According to hybrid DFT (HSE06), Cu5Ge [P2/m] has a volume per atom of 12.5 A^3/atom. At the OFR2 level, TiIn3 [I4/mmm] shows a volume per atom of 20.6 A^3/atom. At the DFT-PBEsol level, CsNbO3 [P4mm] shows a volume per atom of 17.6 A^3/atom. Measurements on CsNbO3 (P21/c) find a volume of 18.67 Å³/atom (diffraction). At the DFT-PBEsol level, ZrTiHf2O8 [Immm] shows a volume per atom of 11.9 A^3/atom. At the DFT (r2SCAN) level, Hg4STe3 [Pmm2] shows a volume per atom of 32.9 A^3/atom. At the DFT-PBEsol level, Cd3HgSb4AsP3 [Cm] shows a volume per atom of 23.1 A^3/atom. According to DFT-PBEsol, Al2PSb [P3m1] (+2% equibiaxial strain in (0001)) has a volume per atom of 25.2 A^3/atom. According to DFT (r2SCAN), GaAl2N3 [P-3m1] (+2% uniaxial strain parallel to [11-20]) has a volume per atom of 8.7 A^3/atom. According to DFT-PBEsol, NiAlSn [F-43m] has a volume per atom of 16.9 A^3/atom. At the DFT-PBEsol level, SrPd2As2 [Fmmm] shows a volume per atom of 19.4 A^3/atom. According to DFT-PBEsol, LuZn2In [Fm-3m] has a volume per atom of 18.7 A^3/atom. According to MACE-MPA-0 (machine-learned potential), TiMo3C2N2 [P-3m1] has a volume per atom of 10.4 A^3/atom. At the DFT-PBEsol level, Be4ZnSe5 [I-4m2] shows a volume per atom of 17.9 A^3/atom. At the EAM (force field) level, Pd5Al [P4/mmm] (remark: doubtful: it relaxed to a cell whose proportions differ from the given one's by over 8%) shows a volume per atom of 15.0 A^3/atom. At the DFT-PBEsol level, 2H-AuAlO2 [P63/mmc] shows a volume per atom of 11.1 A^3/atom. According to DFT-PBEsol, layered perovskite Sr2TiO4 has a volume per atom of 13.4 A^3/atom. Experimentally, it has a volume of 13.58 Å³/atom (diffraction).